Calculated properties

orthorhombic CuSbSeTe in #62, temperature: 600, bands: hse06, carriers: electrons, doping: 19; AMSET without the carriers' screening of phonons (r2SCAN's bands fitted to HSE06's, with spin-orbit coupling); Seebeck coefficient calculated with AMSET at 600 K and an electron concentration of 10¹⁹ cm⁻³ -405 μV/K; (S²σ)_max (n-type, T = 600 K, AMSET) 32.0 μW/(cm K²); AMSET power factor at 600 K and optimal electron doping along the most favourable axis 61.3 μW/(cm K²); thermoelectric power factor (PF) anisotropy ratio, best/worst axis, with electron doping optimised for the best axis (AMSET, T = 600 K) 9.2; maximum n-type thermoelectric figure of merit at 600 K for an assumed κ_L 1.01
orthorhombic PbS2Sn in #26, temperature: 600, bands: hse06, carriers: electrons, doping: 19; AMSET without the carriers' screening of phonons (r2SCAN's bands fitted to HSE06's, with spin-orbit coupling); Seebeck coefficient calculated with AMSET at 600 K and an electron concentration of 10¹⁹ cm⁻³ -224 μV/K; (S²σ)_max (n-type, T = 600 K, AMSET) 5.9 μW/(cm K²); AMSET power factor at 600 K and optimal electron doping along the most favourable axis 13.7 μW/(cm K²); thermoelectric power factor (PF) anisotropy ratio, best/worst axis, with electron doping optimised for the best axis (AMSET, T = 600 K) 4.8; maximum n-type thermoelectric figure of merit at 600 K for an assumed κ_L 0.25
Ru3OsSi4 in Im-3m, (110) surface; PBEsol; surface energy γ 1.94 J m-2
tetragonal magnesium antimonide in #122, temperature: 300; Boltzmann equation in PET-MAD, on a structure that the potential relaxed and DFT didn't; MLIP-BTE fraction of phonon thermal conductivity arising from intermode tunneling at 300 K 4.84 %; 4ph share of the total scattering rate of heat-carrying phonons at 300 K (phonon BTE with an ML potential) 8.5 %; phonon mean-free-path at a normalised accumulated thermal conductivity of 0.5 at 300 K (Peierls–Boltzmann equation, ML interatomic potential) 70.9 nm; a-axis lattice thermal conductivity at 300 K (BTE, machine-learned potential) 3.29 W/m·K; lattice thermal conductivity κ_b at 300 K from BTE calculations with an ML potential 3.29 W/m·K; lattice thermal conductivity κ_L in the c direction at 300 K from the phonon BTE with a machine learning interatomic potential 2.84 W/m·K [experiment: Mg3Sb2 (P-3m1): thermal conductivity 1.55 W/(m K) (single crystal, in the basal plane, steady state below 300 K), thermal conductivity 1.4 W/(m K) (300 K, lattice part, undoped p-type, approximate)]